| compound | symmetry | case | method | remark | result | experiment |
|---|---|---|---|---|---|---|
| CsAuSe2 | P4/mbm | - | MACE-MPA-0+D3(BJ) (machine-learned potential) | - | volume 32.3 Å³ per atom | - |
| O7Ti2V2 | No. 227 | - | CHGNet 0.3.0 (machine-learned potential) | without LO-TO splitting | highest zone-center phonon 829 cm⁻¹ | - |
| magnesium indium selenide (MgIn2Se4) | No. 97 | pressurized to 4 GPa | PBEsol | - | reflectance at 589 nm 39.88 %; extinction coefficient at 589 nm 0.796; refractive index at 193 nm 1.659; extinction coefficient at 193 nm 2.307 | - |
| tantalum pentoxide (Ta2O5) | No. 12 | under uniaxial strain of +0.8% in the [001] direction | GW (G0W0@HSE06) | - | calculated smallest direct gap 5.781 eV | unstrained Ta2O5 (Amm2): band gap = 4.0 eV (powder, diffuse reflectance) |
| CoAsS | Pmn21 | started as Pmn21 | HSEsol | - | calculated band gap 0.66 eV | CoAsS (cobaltite, Pca21): band gap = 0.75 eV (298 K) |
| CoCu3Ni4 | No. 10 | - | PBEsol | - | density of states within about 0.2 eV of the Fermi level 1.128 states/eV per atom; spin polarisation near the Fermi level -59.66 %; largest spin moment on one atom 1.739 μB | - |
| PbS3Zr | No. 221 | - | SCAN+rVV10 | - | formation energy -1.10 eV per atom | - |
| thiourea (CH4N2S) | No. 62 | under uniaxial strain of -1.2% in the [001] direction | HSE06+D3 | - | volume 10.8 Å³ per atom | unstrained CH4N2S (Pnma): volume = 11.27 Å³/atom (diffraction) |